tantalum niobium nitride TaNb5N6 (space group Pmm2, no. 25), uniaxially strained by -2% along [100] / MACE-MPA-0 (machine-learned potential) / V/N 11 Å^3/atom
WMoCo2Al4 (space group Pmm2), +1% biaxial strain in the (001) plane / PBE (remark: not the ground state) / V/N 14 Å^3/atom
YHfCoNi (space group Pmc21), +0.8% uniaxial strain along [100] / PBE / V/N 18 Å^3/atom
HgHfCO (space group P3m1, no. 156) / optB88-vdW / V/N 17 Å^3/atom
antifluorite Na2Se / PET-OMAD-S (machine-learned potential) / V/N 26 Å^3/atom; vs measured: volume = 26.31 Å³/atom (diffraction)
aluminum oxide Al2O3 (space group R3m, no. 160) / PBEsol / V/N 9 Å^3/atom; vs measured: Al2O3 (R-3c): volume = 8.47 Å³/atom (diffraction)
calcium aluminum tantalum oxide Ca2AlTaO6 (space group I4/m, no. 87), uniaxially strained by -2% along [100] / LDA / V/N 11 Å^3/atom
platinum tin vanadium selenide PtSnV2Se8 (space group P3m1, no. 156), under biaxial strain of +2% in the (0001) plane / rev-vdW-DF2 / V/N 22 Å^3/atom
AuLiTe4 (space group P2/c) / PBE+D3 / V/N 28 Å^3/atom
tungsten molybdenum nitride WMo7N8 (space group P3m1, no. 156) / MACE-MPA-0 (machine-learned potential) / V/N 10 Å^3/atom
Mg4S2SeTe (space group Imma), Imma order with 62% unlike pairs / PBE / V/N 21 Å^3/atom
η-AuSn4 (space group Ccce, no. 68) / PBEsol / V/N 25 Å^3/atom; vs measured: AuSn4 (Aea2): volume = 24.84 Å³/atom (diffraction)
Cu2SiO3 (space group Cmc21) / PBEsol / V/N 12 Å^3/atom
CsAgP2S6 (space group Imm2, no. 44) / PBE (remark: doubtful: it relaxed to a cell whose proportions differ from the given one's by over 8%) / V/N 35 Å^3/atom
tantalum niobium bromide Ta3Nb3Br16 (space group Cm, no. 8), under biaxial strain of -0.5% in the (001) plane / rev-vdW-DF2 / V/N 26 Å^3/atom
cobalt palladium lead germanide Co5Pd3Pb2Ge2 (space group Pmm2, no. 25), at p = 4.5 GPa / MACE-MPA-0 (machine-learned potential) / V/N 14 Å^3/atom
lead hafnium niobium oxide Pb3HfNb2O9 (space group Cmmm, no. 65), under biaxial strain of +2.4% in the (001) plane / PBE / V/N 14 Å^3/atom
ruthenium platinum nickel silicide RuPtNiSi6 (space group P3m1, no. 156) / PBE / V/N 15 Å^3/atom
PbFCl-type YOCl / PBE / V/N 17 Å^3/atom; vs measured: volume = 16.75 Å³/atom (diffraction)
In2HfZrSi2 (space group P-3m1), at 2 GPa / PBE / V/N 19 Å^3/atom
copper cobalt gallium oxide CuCo2GaO4 (space group C2/m, no. 12) / LDA / V/N 10 Å^3/atom
orthorhombic tridymite (SiO2) (space group C2221), +1% biaxial strain in the (001) plane / PET-MAD-S 1.6 (machine-learned potential) / V/N 15 Å^3/atom; vs measured: unstrained SiO2 (C2221): volume = 15.08 Å³/atom (diffraction)
HfTiSi2C4 (space group P3m1, no. 156), under biaxial strain of +3% in the (0001) plane / PBE / V/N 13 Å^3/atom
intermetallic Co10Pd5Ni (space group Pm, no. 6), uniaxially strained by -1% along [001] / SevenNet-0 (machine-learned potential) / V/N 12 Å^3/atom